Computed values

HfZrSi$_{2}$Se$_{2}$ (P4mm) was studied in PET-OMAD-S (machine-learned potential) (remark: doubtful: it relaxed to a cell whose proportions differ from the given one's by over 8%), where its atomic volume equals 18 Å³ per atom. Within PET-OMat-S (machine-learned potential), InGa$_{2}$Al$_{3}$P$_{6}$ (Cm) is found to have an atomic volume of 22 Å³ per atom. Al$_{2}$InGa$_{2}$Sb$_{5}$ (C2) was studied in SevenNet-l3i5 (machine-learned potential), where its atomic volume equals 31 Å³ per atom. Within PBEsol, GaAl3InSb5 (Cm) is found to have an atomic volume of 30 Å³ per atom. Within PET-OMat-S (machine-learned potential), ScTaB$_{2}$ (Pmn2$_{1}$) is found to have an atomic volume of 12 Å³ per atom. MgCd$_{3}$S$_{4}$ (Pm$\bar{3}$m) was studied in r²SCAN, where its atomic volume equals 20 Å³ per atom. Within PBE, wurtzite InP is found to have an atomic volume of 27 Å³ per atom. When InP (F-43m) is measured, the volume is 25.27 Å³/atom (diffraction). Within WC, In2AlGaP3As (Amm2) is found to have an atomic volume of 23 Å³ per atom. Sr2SnTiO6 (P4mm) was studied in rigid-ion Morse (force field) (remark: doubtful), where its atomic volume equals 13 Å³ per atom. Within MACE-MPA-0 (machine-learned potential), Au$_{5}$Ag (C2/m) is found to have an atomic volume of 18 Å³ per atom. Within MACE-MPA-0 (machine-learned potential), Na$_{2}$Li$_{4}$InSb (R$\bar{3}$m) is found to have an atomic volume of 21 Å³ per atom. CoTc (P4/mmm) was studied in rSCAN, where its atomic volume equals 12 Å³ per atom.